Simulation summary

Task: estimate the SevenNet-0 (machine-learned potential) result for monoclinic Hf2 Si4 Ti1 Zr1 in Pm, no. 6.
Answer: formation energy -0.8 eV atom⁻¹

Q: What does PET-OMat-S (machine-learned potential) give for cubic K1 P4 Sc3 V1 in P-43m, no. 215 (under biaxial strain of +1.2% in the (001) plane)?
A: The strain-induced change in total energy is 1.563 meV atom⁻¹ and the average in-plane normal stress (+ tensile, − compressive) is 0.739 GPa.

Q: What does PET-OMat-S (machine-learned potential) give for tetragonal ordered Ta0.5Nb0.5C in P4/mmm, no. 123 (remark: without LO-TO splitting)?
A: The maximum zone-center phonon frequency (no LO-TO splitting) is 573 1/cm.

Q: What does DFT-LDA give for orthorhombic Mo2 S8 Ta1 W1 in Pmm2, no. 25 (ε = +1.6% along [001], all other strain components zero)?
A: The D(E) averaged from about 0.4 eV below to about 0.4 eV above EF is 0.219 states/eV per atom.

Q: What does DFT (PBEsol) give for trigonal potassium tellurite (K2TeO3) in P-3, no. 147?
A: The lattice parameter a is 6.283 Å, the unit cell dimension c is 6.976 Å, the density is 3.534 g/cm³, the mean nearest-neighbour distance is 2.164 Å, the shortest O nearest-neighbour distance is 1.877 Å and the maximum first-shell O–neighbour separation r_max is 1.877 Å.
Experiment gives it a = 6.279, c = 7.069 Å (diffraction).

Q: What does GW (G₀W₀@PBE) give for cubic rubidium lead iodide (in the unit cell of CsPbI3)?
A: The computed VBM–CBM gap is 2.1 eV.

Task: estimate the DFT (PBEsol) result for a sheet of Ni3 Te8 V1 (in-plane strain: +0.75%, biaxial).
Answer: vacuum work function 4.6 eV

Task: estimate the r2SCAN meta-GGA result for CsCl-type RuSi in Pm-3m.
Answer: lattice parameter a 2.915 Å, density 8.658 g/cm³ and mean nearest-neighbour distance 2.525 Å
In the lab, RuSi (Pm-3m) shows a = 2.9 Å (α, CsCl type) and a density of 8.5 g/cm³ (β, B2).